BiSb3S3Te3, ultrathin sheet; HSE06 (remark: doubtful); E_vac − E_CBM 4.12 eV
LaYAl2O6 (P4/mmm); PBEsol; volume 10.3 A^3/atom
InNbC2 (P63mc), in the InVC2 lattice; PBE; effective mass of electrons 0.35 m_e
Al2CS (R3m), -1% uniaxial strain along [1-100]; PET-OMAD-S (machine-learned potential); lowest optical-branch frequency at the BZ center (negative for an imaginary mode) 135.1 cm⁻¹
WMoN2 (Pmma); SevenNet-l3i5 (machine-learned potential); polycrystalline shear modulus in the Voigt-Reuss-Hill approximation 131.6 GPa; Hill-averaged Young's modulus 350.6 GPa; Poisson's ratio (Voigt–Reuss–Hill average) 0.332; polycrystalline P-wave velocity 6.474 km/s; speed of sound (shear waves, polycrystal) 3.245 km/s; θ_D from the mean sound velocity 499.3 K
BaTiO3 (Amm2); SevenNet-0 (machine-learned potential); volume 13.6 A^3/atom; vs lab value: volume = 12.87 Å³/atom (diffraction)
NbMo2CN2 (P3m1); PBE; volume 10.5 A^3/atom
TiGeO4 (Cmmm), in the SnGeO4 lattice; rigid-ion Morse (force field); bulk modulus B_0 178 GPa
Y2PN (P4/mmm); PBE; length of lattice vector a 3.766 Å; c lattice constant 5.359 Å; ρ 4.867 g/cm³; mean nearest-neighbor separation 2.663 Å
Sc2Sn2O7 (Fd-3m), 12 GPa; rigid-ion Morse (force field); volume 11.4 A^3/atom
indium phosphide (InP), (001)-plane biaxial strain: +2%; WC (remark: doubtful: the gap is so narrow that the bands may be crossed or inverted); calculated E_g (direct) 0.076 eV; vs lab value: unstrained InP (zincblende, F-43m): band gap = 1.34 eV (300 K, direct)
InScO3 (P63/mmc); HSEsol; calculated E_g (direct) 3.838 eV